First-principles data

1. Cd2SnO4 (space group Pbam), (010) surface, 5.0 Å film: DFT-LDA (remark: doubtful: it includes the strain energy of another functional's geometry) surface energy 1.10 J/m^2
2. C15 YNi2, Ag at the Ni position, site fraction 1/16: DFT (PBE) N(E) within ~0.4 eV of E_F 0.699 states/eV per atom
3. Te, (0001) surface slab, ~14 Å thick: hybrid DFT (HSE06) theoretical E_g 0.00 eV
4. ScGaN2 (space group R-3m), (11-20) surface, 7.8 Å film: DFT (PBEsol) average nearest-neighbor distance ⟨d_NN⟩ 2.064 Å, separation of the film's two opposite outermost atomic planes 6.207 Å, min. internuclear distance 2.042 Å
5. BaPbTi2O6 (space group Pmm2, #25), N at the O position (site 4 of 4), 8.33% N substitution: revTPSS total magnetic moment per cell 1 Bohr magnetons, largest atomic spin magnetic moment 0.509 Bohr magnetons
6. Re2MoO9 (space group P-3m1): optB88-vdW atomic volume 13.7 Å³/atom
7. FeCoNi2(110) surface (space group Pmm2, #25), 8.1 Å thick: DFT (PBE) N(E) within ~0.2 eV of E_F 1.103 states/eV per atom, near-E_F spin polarization -70.87 %, largest atomic spin magnetic moment 2.872 Bohr magnetons
8. C49-TiSi2(001) surface, 5.4 Å thick: DFT (PBEsol) N(E) within ~0.2 eV of E_F 0.520 states/eV per atom
9. Si4H, sheet, with Cl for the outermost H: HSE06@PBE valence band maximum below the vacuum level 6.04 eV
10. ordered Ge0.75Sn0.25 (space group P3m1, #156), Mn at the Ge position (next to 1 Ge and 3 Sn), site fraction 1/27: AM05 N(E) within ~0.4 eV of E_F 0.149 states/eV per atom, near-E_F spin polarization 5.16 %, total magnetic moment per cell 3.376 Bohr magnetons, largest atomic spin magnetic moment 3.314 Bohr magnetons
11. MoVS2Te2 (space group P-6m2, #187), Al at the Mo position, site fraction 1/4: DFT-LDA N(E) within ~0.4 eV of E_F 0.630 states/eV per atom, near-E_F spin polarization -9.53 %, total magnetic moment per cell 3.526 Bohr magnetons, largest atomic spin magnetic moment 0.901 Bohr magnetons
12. AlOCl (space group Pmmn, #59), F at the O position, site fraction 1/8: rev-vdW-DF2 substitution energy E_sub 3.34 eV
13. chalcopyrite AgGaS2(110) surface, 6.0 Å thick: DFT (PBEsol) theoretical E_g 1.80 eV [experimental value: bulk AgGaS2 (I-42d): band gap = 2.73 eV (direct)]
14. WC-type MoN(11-20) surface (space group P-6m2, #187), 5.7 Å thick: DFT (r2SCAN) N(E) within ~0.2 eV of E_F 0.374 states/eV per atom
15. half-Heusler ZrPtSn: hybrid DFT (HSE06) theoretical E_g 1.31 eV
16. ordered Cd0.75Zn0.25Te0.25S0.75 (space group R3m, #160): DFT (r2SCAN) atomic volume 25.9 Å³/atom
17. TiMoS2Se2 (space group P3m1, #156), Sb at the Ti position, site fraction 1/4: PBE+D3(BJ) cell length a 3.318 Å, lattice parameter c 12.28 Å, mean distance between the dopant and its 6 nearest neighbours 2.652 Å, volume change per atom 2.855 %
18. InSi19C20 (space group R3m, #160): DFT (PBE) cell length a 6.230 Å, lattice parameter c 38.41 Å
19. SbTaSe4 (space group Cm, #8), nanosheet, 2-layer-thick film: DFT-LDA cleavage energy 0.35 J/m^2
20. HfScGaAl (space group Imma, #74): MACE-MPA-0 (machine-learned potential) θ_D from elastic constants 353.4 K
21. KMgScN2 (space group P-4m2), neutral Mg vacancy, 40-atom cell: r2SCAN+D3(BJ) total magnetic moment per cell 2 Bohr magnetons, largest atomic spin magnetic moment 0.294 Bohr magnetons
22. TiMo2TaS8 (space group Pmm2, #25), neutral S vacancy (next to 2 Mo and 1 Ti), 24-atom simulation cell: GFN1-xTB (tight binding) N(E) within ~0.4 eV of E_F 0.674 states/eV per atom
23. WMoN2 (space group P63/mmc), (11-20) surface, 5.7 Å film: DFT (PBE) work function Φ 4.39 eV
24. orthorhombic MgSiN2 (space group Pna21): HSE06@PBE theoretical E_g 5.35 eV [experimental value: band gap = 5.6 eV (wurtzite-type superstructure, orthorhombic, powder, X-ray absorption and emission spectroscopy)]